MS2 gives the (10-10) surface of Ag2F in P-3m1 (10.0 Å film) a work function Φ of 4.77 eV.
DFT (LDA) predicts that the (11-20) surface of TiMoN2 in P-6m2 (4.3 Å film) has a work function Φ of 3.86 eV.
DFT (LDA) predicts that the (11-20) surface plane of CNNbW in P3m1 (4.4 Å thick) has a work function Φ of 4.02 eV.
DFT (r2SCAN) predicts that the (001) surface plane of Ge2Th in Cmcm (4.0 Å thick) has a work function Φ of 3.89 eV.
r²SCAN+D3(BJ) predicts that a two-dimensional crystal of S2Ta in R-3m (4L) has a work function Φ of 5.10 eV. When S2Ta (P63/mmc) is measured, the work function is 5.6 eV.
DFT-PBEsol gives the (11-20) surface plane of C2LiMo in R-3m (4.6 Å thick) a work function Φ of 4.76 eV.
DFT-PBE predicts that a thin (10-11)-oriented layer of Zr (ca. 10 Å thick) has a work function Φ of 3.84 eV.
DFT (r2SCAN) predicts that a (0001) film of Li (about 10 Å thick, with Ag for the outermost Li) has a work function Φ of 3.88 eV.
DFT-PBE gives the (11-20) surface plane of AlB2-type B2Ti (9.1 Å thick) a work function Φ of 4.61 eV. In the lab, B2Ti (P6/mmm) shows a work function of 3.88 eV (thermionic constant term, thermionic emission).
DFT (r2SCAN) gives the (100) surface of LaNiSi in I41md (6.3 Å film) a work function Φ of 3.44 eV.
DFT (LDA) gives the (001) surface of Ga2PAs in C2/m (20.0 Å film) a work function Φ of 4.66 eV.
vdW-DF-C09 gives a thin (110)-oriented layer of BP (approximately 11 Å thick, with Sb on the outermost P sites) a work function Φ of 4.07 eV.
DFT-PBE gives a two-dimensional crystal of Te2W in Pmn21 (2L) a work function Φ of 3.66 eV. Experiment gives Te2W (Pmn21) a work function of 4.9 eV ((001) face, laser ARPES).
DFT-PBEsol predicts that the (001) surface of B20 RhGe in P213 (7.3 Å film) has a work function Φ of 4.61 eV.
DFT-PBEsol gives the (110) surface plane of HfN2OTi2 in I4mm (6.5 Å thick) a work function Φ of 2.35 eV.
revPBE predicts that the (001) surface plane of rutile O2V (7.0 Å thick) has a work function Φ of 4.54 eV. Experimentally, O2V (P21/c) has a work function of 4.81 eV.
DFT-PBEsol predicts that the (11-20) surface of NiAs-type CrTe in P63/mmc (4.0 Å film) has a work function Φ of 4.17 eV.
DFT-PBE gives the (001) surface plane of C3Hf2Ta in I4/mmm (6.9 Å thick) a work function Φ of 3.33 eV.
DFT-PBEsol predicts that the (100) surface plane of Fe5Ni2 in C2/m (4.1 Å thick) has a work function Φ of 4.74 eV.
DFT-PBE predicts that the (100) surface plane of MoTa in Cmmm (8.0 Å thick) has a work function Φ of 3.90 eV.
hybrid DFT (HSE06) gives a thin (11-20)-oriented layer of BCSc (ca. 7 Å thick) (remark: doubtful: this k-mesh is coarse for a metal) a work function Φ of 3.50 eV.
PW91 predicts that the (100) surface of CoPtSi2 in Pmn21 (5.1 Å film) has a work function Φ of 4.67 eV.
DFT-PBEsol gives the (001) surface plane of ZrSi2-type Ge2Hf (5.6 Å thick) a work function Φ of 4.29 eV.
DFT-PBE predicts that the (010) surface plane of Si6VW2 in C2/m (6.7 Å thick) has a work function Φ of 4.25 eV.